Calculated properties

tetragonal rutile O2Sn, +3% equibiaxial strain in (001) by HSE06@PBE => calculated band gap 2.46 eV [experiment: unstrained O2Sn (P42/mnm): band gap = 3.6 eV (bulk)]
AlBP2 [#115] by PBEsol (remark: without LO-TO splitting) => highest zone-center phonon frequency 666 cm⁻¹
antiperovskite CdNNi3 by PBE => volume 11.6 Å³ per atom [experiment: volume = 11.40 Å³/atom (diffraction)]
rock salt SSr, shear strain of +1.5% between the [001] and [110] directions by GLLB-SC => calculated band gap 4.80 eV [experiment: unstrained SSr (Fm-3m): band gap = 4.1 eV (298 K)]
RuTi [#221], same cell size and shape as VRu by r²SCAN => calculated band gap 0.00 eV [experiment: unstrained RuTi (B2, Pm-3m): band gap = 0 eV (a metal, no gap)]
Ti4CN2 [I4/mmm] by PET-MAD-S 1.6 (machine-learned potential) => volume 11.0 Å³ per atom
Ag2CuSn [I-4m2] by PBEsol => resistivity times mean free path, ρλ (in the basal plane) 11.18 10⁻¹⁶ Ω m², resistivity times mean free path, ρλ (along c) 15.45 10⁻¹⁶ Ω m², Poisson's ratio (Hill average) 0.394, longitudinal speed of sound in a polycrystal 3.761 km/s, transverse speed of sound in a polycrystal 1.570 km/s, elastic Debye temperature 206.4 K
YC6 [Pm-3m] by PBEsol (remark: without LO-TO splitting) => highest zone-center phonon frequency 1570 cm⁻¹
In4P3Sb [#121] by PET-OMAD-S (machine-learned potential) => shear modulus (Hill average) 27.73 GPa, Young's modulus (Hill average) 71.61 GPa, elastic constant C11 81.08 GPa, elastic constant C12 45.94 GPa, elastic constant C13 44.63 GPa, elastic constant C33 81.47 GPa
MgO2Zn [#187] by PBEsol => lowest optical phonon at the zone centre (negative if imaginary) 196.4 cm⁻¹
half-Heusler GeNiTi [#216] by MS2 => mean electron effective mass 0.83 electron masses
B2 LuAu [Pm-3m] by PBE+D3(BJ) => density of states within about 0.2 eV of the Fermi level 0.482 states/eV per atom, mean Fermi velocity 7.119 10⁵ m/s, Drude plasma energy (mean over directions) 5.863 eV, resistivity times mean free path, ρλ (mean over directions) 11.46 10⁻¹⁶ Ω m²
AgZr2 [#139] by PBE => density of states within about 0.2 eV of the Fermi level 0.643 states/eV per atom
WIr2Al [P4/mmm] by r²SCAN => density of states within about 0.2 eV of the Fermi level 0.211 states/eV per atom, mean Fermi velocity 8.842 10⁵ m/s, shear modulus (Hill average) 180.2 GPa, Young's modulus (Hill average) 450.3 GPa, elastic constant C11 602.4 GPa, elastic constant C12 125.4 GPa
Co6NbTi [#187] by PBEsol => density 9.085 g/cm³, mean distance to the nearest neighbour 2.441 Å, lattice constant a 5.063 Å, lattice constant c 4.071 Å, mean distance from the Nb site to its 12 nearest neighbours 2.542 Å
KN3 [#166] by PBEsol => hole mass (harmonic mean over directions) 2.206 m_e, shear modulus (Hill average) 4.72 GPa, Young's modulus (Hill average) 13.03 GPa, elastic constant C11 22.23 GPa, elastic constant C12 10.30 GPa